First-principles data

At the PET-OMat-S (machine-learned potential) level, Hf8N5 (P-4m2) (+2.4% uniaxial strain along [001]) shows a volume of 14.5 Å³/atom.
At the optB88-vdW level, AgAuTe (Cmcm) (remark: doubtful: it relaxed to a cell whose proportions differ from the given one's by over 8%) shows a volume of 25.0 Å³/atom.
At the GGA-PBE level, Na6SiTe (P-6m2) shows a volume of 29.3 Å³/atom.
At the WC level, ordered In0.5Ga0.5Te (I222) shows a volume of 29.3 Å³/atom.
At the GGA-PBEsol level, Ba3EuSi8 (Cmmm) shows a volume of 23.4 Å³/atom.
At the GGA-PBEsol level, Li2HOCl (Pnma) (ε_biax = +1.2% in the (001) plane) shows a volume of 14.6 Å³/atom.
At the GGA-PBEsol level, CsRbSn2Cl6 (P4/mmm) shows a volume of 33.4 Å³/atom.
At the PET-OMAD-S (machine-learned potential) level, Hf4Ti3N7 (C2/m) shows a volume of 10.6 Å³/atom.
At the GGA-PBEsol level, K2Ca2AsSb (P4mm) shows a volume of 35.1 Å³/atom.
At the revPBE level, Y2InGaO6 (P-6m2) (at 6 GPa) shows a volume of 13.4 Å³/atom.
According to GGA-PBE, Sr2ZnWO6 (Fm-3m) (at 8 GPa) has a volume of 12.3 Å³/atom. In the lab, Sr2ZnWO6 (Fm-3m) at ambient pressure shows a volume of 12.59 Å³/atom (diffraction).
At the GGA-PBEsol level, ordered Ge0.75Si0.25 (P-6m2) shows a volume of 22.2 Å³/atom.